Simulation summary

[r²SCAN] Ti4SiC2 (P63/mmc): mean atomic volume = 13.0 Å3/atom
[r²SCAN] Ti3C2Sb (P63/mmc): mean atomic volume = 13.3 Å3/atom
[r²SCAN] tetragonal titanium vanadium nitride TiV2N (P4/nmm, tetragonal): mean atomic volume = 11.7 Å3/atom
[r²SCAN] orthorhombic rubidium erbium copper selenide RbEr2Cu3Se5 (Cmcm, orthorhombic): mean atomic volume = 22.7 Å3/atom; vs measured: volume = 22.87 Å³/atom (diffraction)
[vdW-DF3-opt2] 1T-TiTe2: mean atomic volume = 26.3 Å3/atom; vs measured: volume = 26.76 Å³/atom (diffraction)
[r2SCAN+rVV10] alpha-NaVO3 (C2/c): mean atomic volume = 13.4 Å3/atom; vs measured: NaVO3 (Cc): volume = 13.74 Å³/atom (diffraction)
[r²SCAN] orthorhombic Fe2Rh intermetallic (Cmcm, orthorhombic): mean atomic volume = 12.9 Å3/atom
[r2SCAN+rVV10] monoclinic BaGeS3 (P21/c, monoclinic): mean atomic volume = 26.5 Å3/atom
[r2SCAN+rVV10] monoclinic GaCuTeS (Cc, monoclinic): mean atomic volume = 22.3 Å3/atom
[r²SCAN] monoclinic La4PdCu3 intermetallic (Pm, monoclinic): mean atomic volume = 25.0 Å3/atom
[r2SCAN+rVV10] orthorhombic thulium gallium sulfide TmGaS3 (Ama2, orthorhombic): mean atomic volume = 24.6 Å3/atom
[r²SCAN] orthorhombic Y2ScNi intermetallic (Pnma, orthorhombic): mean atomic volume = 24.4 Å3/atom